Simulation summary

Ga2Al3P3As2 (space group No. 160), +1% biaxial strain in the (0001) plane
functional: DFT (r2SCAN)
volume: 21.7 Å³/atom

LaBN2 (space group No. 166), -1.5% biaxial strain in the (10-10) plane
functional: DFT (PBEsol)
volume: 16.2 Å³/atom
measured: unstrained LaBN2 (P-1): volume = 12.64 Å³/atom (diffraction)

LaPdHgGa2 (space group No. 119)
functional: BEEF-vdW
density of states within about 0.2 eV of the Fermi level: 0.678 states/eV per atom

CaLuCo2Ge2 (space group No. 12)
functional: DFT (PBEsol)
density of states within about 0.4 eV of the Fermi level: 0.803 states/eV per atom
highest zone-centre vibration of the computed cell: 246.4 cm⁻¹